1. SrGa$_{2}$Si$_{2}$ (space group P$\bar{3}$m1, No. 164): PET-OMat-S (machine-learned potential) lowest optical-branch frequency at the BZ center (negative for an imaginary mode) 52.22 cm⁻¹
2. W$_{3}$B$_{2}$ (space group P4/mbm, No. 127), neutral missing W atom ($\mathrm{v_{W}}$) (4-fold site), 30-atom cell: HISS average DOS within approximately ±0.4 eV of the Fermi level 0.302 states/eV per atom
3. Cu$_{2}$CoGeO$_{5}$ (space group C2/m, No. 12): PET-OMat-S (machine-learned potential) isotropic shear modulus μ (Hill approximation) 35.61 GPa, E$_{VRH}$ 95.56 GPa, highest Γ-point phonon frequency of the simulation cell 745.3 cm⁻¹, isotropic Poisson ratio (VRH) 0.342, polycrystalline longitudinal elastic wave velocity v$_{l}$ 5.394 km s⁻¹, v$_{t}$ (polycrystal) 2.646 km s⁻¹
4. CaCdPH (space group P6$_{3}$mc, No. 186): PBEsol (remark: without LO-TO splitting) top zone-centre optical mode 1333 cm⁻¹
5. Mg3Cd2ZnSe6 (space group P3m1), Bi substituting for Se (next to 1 Mg and 3 Zn), 1 in 24: HSE06 (remark: doubtful: a missing or small moment may come from starting with too little spin, or none) theoretical largest eigenvalue gap in the neighborhood of the Fermi level 1.257 eV, theoretical highest occupied to lowest unoccupied eigenvalue gap 0.000 eV, net spin magnetic moment per cell 0.000 Bohr magnetons, maximum local spin moment 0.000 Bohr magnetons
6. V$_{4}$PS$_{8}$ (space group F$\bar{4}$3m, No. 216), neutral missing S atom ($\mathrm{Va_{S}}$) (4-fold site), 26-atom cell: PBEsol+DMFT maximum dynamically screened moment of a d shell in the paramagnetic state 0.677 Bohr magnetons, instantaneous d-shell moment (maximum over sites) 1.908 Bohr magnetons
7. Cs4HF3 (space group Pm-3m): HSE06 theoretical largest eigenvalue gap in the neighborhood of the Fermi level 3.951 eV, theoretical highest occupied to lowest unoccupied eigenvalue gap 3.951 eV
8. LaInF$_{6}$ (space group Fm$\bar{3}$m, No. 225), O atom occupying a F lattice site ($\mathrm{O_{F}}$), 1 in 24: r²SCAN+rVV10 substitution energy 4.4 eV
9. Y$_{3}$ScO$_{6}$ (space group R$\bar{3}$, No. 148), vanadium atom occupying a Sc lattice site (site 1 of 2), 1 in 4: PBEsol substitution energy 3.5 eV
10. Ba$_{2}$RhPdGa (space group P4/nmm, No. 129), neutral antisite Pd on the Ga sublattice ($\mathrm{Pd_{Ga}}$), 30-atom cell: r2SCAN average DOS within approximately ±0.4 eV of the Fermi level 0.477 states/eV per atom
11. NaBeSb (space group P6$_{3}$/mmc, No. 194), Si atom occupying a Sb lattice site ($\mathrm{Si_{Sb}}$), 1 in 8: r2SCAN (remark: doubtful) substitution energy 1.8 eV
12. Ga$_{7}$AlAs$_{8}$ (space group P3m1, No. 156), Fe atom occupying a Ga lattice site ($\mathrm{Fe_{Ga}}$) (site 2 of 7), 1 in 21: r2SCAN net spin magnetic moment per cell 4.999 Bohr magnetons, maximum local spin moment 3.594 Bohr magnetons
13. CsBr$_{3}$ (space group R$\bar{3}$m, No. 166): LDA (remark: doubtful: it includes the strain energy of another functional's geometry) E$_{f}$ -1.3 eV/atom; vs expt.: CsBr3 (Pnma): formation enthalpy = -432.6 kJ/mol (298.15 K, National Bureau of Standards evaluation of measurements)
14. AlPSiS, neutral Si-on-Al antisite in a sheet, 48-atom cell: GAM theoretical largest eigenvalue gap in the neighborhood of the Fermi level 2.204 eV, theoretical highest occupied to lowest unoccupied eigenvalue gap 0.000 eV
15. Co2Ge (space group P4/nmm), Al substituting for Ge, 1 in 8: r2SCAN (remark: doubtful) substitution energy -0.1 eV
16. ScCo4Sb2 (space group P42/mnm), (100) surface, 7.3 Å film: r2SCAN average DOS within approximately ±0.2 eV of the Fermi level 0.523 states/eV per atom, spin polarization around the Fermi energy -49.91 %, maximum local spin moment 1.954 Bohr magnetons